{"formula": "RbAgHfTe3", "sg": "P21/m", "xc": "DFT-PBEsol", "energy of formation [eV per atom]": -0.75}
{"formula": "As₂Ga₃P", "sg": "P3m1", "case": "substitutional C impurity at the P site (C_P), +0.5% (0001) biaxial strain ({111} of the parent cubic lattice), 1 out of 4 replaced", "xc": "DFT-PBE", "lattice constant a [Å]": 4.025, "lattice constant c [Å]": 9.652, "mean distance from the doped site to its 4 nearest neighbours [Å]": 2.097, "change in volume per atom [%]": -1.323}
{"formula": "ScAl3N4", "sg": "P3m1", "case": "Pb substituting for Al (site 1 of 3), 1 in 12", "xc": "HSE03", "remark": "doubtful", "net spin moment of the cell [μB]": 0.500, "largest spin moment on one atom [μB]": 0.092}
{"formula": "CdPb₃Se₃Sn₂Te₃", "sg": "Amm2", "xc": "DFT-PBEsol", "density of states within about 0.4 eV of the Fermi level [states/eV per atom]": 0.111}
{"formula": "Pb₃Se₄Sn", "sg": "Pm-3m", "xc": "DFT-PBEsol", "highest zone-centre vibration of the computed cell [cm⁻¹]": 95.92}
{"formula": "B2 CoFe", "sg": "Pm-3m", "case": "(110) surface, 8.0 Å film", "xc": "DFT-PBEsol", "density of states within about 0.2 eV of the Fermi level [states/eV per atom]": 0.665, "spin polarisation near the Fermi level [%]": -58.78, "largest spin moment on one atom [μB]": 2.839}
{"formula": "AlCu(11-20) surface", "sg": "R-3m", "case": "5.5 Å thick layer", "xc": "DFT-r2SCAN", "work function [eV]": 4.08}
{"formula": "Ni₃Pd₂PtSi₃(010) surface", "sg": "Amm2", "case": "21.0 Å thick layer", "xc": "DFT-PBEsol", "surface energy [J/m²]": 2.01}
{"formula": "ordered Hf₀.₆Zr₀.₄S₂", "sg": "C2/m", "case": "isolated sheet, 1 layer thick", "xc": "PBE+D3(BJ)", "ionization potential [eV]": 6.35}
{"formula": "marcasite-type FeSe₂", "sg": "Pnnm", "xc": "HSEsol", "remark": "doubtful: the step to a band edge, which was taken from another method's bands, may not hold here", "calculated band gap [eV]": 1.63, "experiment": "band gap 0.9 eV"}
{"formula": "HfSn₂(0001) surface", "sg": "P6₂22", "case": "5.1 Å thick layer", "xc": "DFT-PBE", "surface energy [J/m²]": 1.04}
{"formula": "CN₄Ti₂W₃", "sg": "P3m1", "xc": "DFT-r2SCAN", "density of states within about 0.4 eV of the Fermi level [states/eV per atom]": 0.363}
{"formula": "AuCu2Sn", "sg": "Amm2", "case": "neutral Sn vacancy (site 2 of 2), 32-atom cell", "xc": "BLYP", "density of states within about 0.4 eV of the Fermi level [states/eV per atom]": 0.331}
{"formula": "CHfN₂Ti₂(010) surface", "sg": "Immm", "case": "6.7 Å thick layer", "xc": "DFT-PBE", "work function [eV]": 2.95}
{"formula": "Ag₂BiLi₄Sb", "sg": "P4/nmm", "case": "neutral Bi-on-Sb antisite defect (Bi_Sb), relative to the pure elements, supercell of 32 atoms", "xc": "r2SCAN+rVV10", "remark": "doubtful: it includes the strain energy of another functional's geometry", "defect formation energy [eV]": 0.38}
{"formula": "ordered W₀.₅Mo₀.₅", "case": "(001)-cut slab, slab thickness ca. 9 Å, Miller indices {110} in the underlying cubic lattice, Nb substitution at the outermost Mo positions", "xc": "DFT-PBE", "work function [eV]": 4.62}
{"formula": "Mo", "case": "substitutional Hf (Hf_Mo), on 1 of 32 sublattice sites", "xc": "DFT-PBE", "lattice constant a [Å]": 3.169, "mean distance from the doped site to its 8 nearest neighbours [Å]": 2.798, "change in volume per atom [%]": 0.906}
{"formula": "Al3N2As", "sg": "P3m1", "case": "(11-20) surface, 4.9 Å film", "xc": "DFT-PBEsol", "electron affinity [eV]": 4.26}
{"formula": "NbSiC2", "sg": "P63mc", "case": "(10-10) surface, 8.3 Å film", "xc": "DFT-PBEsol", "mean distance to the nearest neighbour [Å]": 1.922, "distance between the film's outermost nuclei [Å]": 6.577, "shortest distance between two atoms [Å]": 1.821}
{"formula": "ordered Hf₀.₅Zr₀.₅O₂(001) surface", "sg": "P2₁/c", "case": "10.7 Å thick layer", "xc": "revTPSS", "calculated band gap [eV]": 3.80}
{"formula": "TiGe3O8", "sg": "Immm", "xc": "rigid-ion Morse (force field)", "volume [Å³ per atom]": 9.7}
{"formula": "HfZrS6", "case": "sheet", "xc": "vdW-DF2", "calculated band gap [eV]": 1.19}
{"formula": "Mo₂W₅(110) surface", "sg": "C2/m", "case": "12.9 Å thick layer", "xc": "DFT-PBEsol", "surface energy [J/m²]": 3.70}
{"formula": "GeSi2C2Sn", "sg": "P3m1", "xc": "DFT-r2SCAN", "lattice constant a [Å]": 3.500, "lattice constant c [Å]": 8.799, "density [g/cm³]": 4.830, "mean distance to the nearest neighbour [Å]": 2.059, "shortest distance between two atoms [Å]": 1.870}
{"formula": "SnS2", "sg": "Fd-3m", "case": "(001) surface, 5.2 Å film", "xc": "DFT-HSE06", "ionization potential [eV]": 6.57, "experiment": "SnS2 (2H polytype, hexagonal layered, P-3m1): ionisation energy 6.44 eV (single crystal, (001) face, 300 K, XPS valence band and secondary electron cut-off)"}
{"formula": "BaH₃NSe₆Sr", "sg": "P-62c", "xc": "DFT-r2SCAN", "volume [Å³ per atom]": 23.4}
{"formula": "3R-In₂S₄Zn", "xc": "PBE+D3", "volume [Å³ per atom]": 23.2, "experiment": "volume 22.65 Å³/atom (diffraction)"}
{"formula": "ordered W₀.₅Mo₀.₅STe", "sg": "Cm", "case": "isolated sheet, number of layers: 3", "xc": "rev-vdW-DF2", "ionization potential [eV]": 5.14}
{"formula": "HgSnN2", "sg": "R3m", "case": "(11-20) surface, 3.6 Å film", "xc": "DFT-PBE", "electron affinity [eV]": 4.39}
{"formula": "AlO₄Ta", "sg": "C2/m", "case": "substitutional N impurity at the O site (N_O) (site 1 of 4), on 1 of 24 sublattice sites", "xc": "DFT-PBEsol", "substitution energy [eV]": 5.10}
{"formula": "L10 FeNi(110) surface", "sg": "P4/mmm", "case": "8.7 Å thick layer", "xc": "DFT-PBE", "net moment [μB per atom]": 1.72}
{"formula": "Mn2Fe2Co", "sg": "Cm", "xc": "DFT-PBEsol", "lattice constant a [Å]": 8.067, "lattice constant b [Å]": 2.415, "lattice constant c [Å]": 5.954, "density [g/cm³]": 9.192, "mean distance to the nearest neighbour [Å]": 2.413, "β of the conventional cell [°]": 119.1}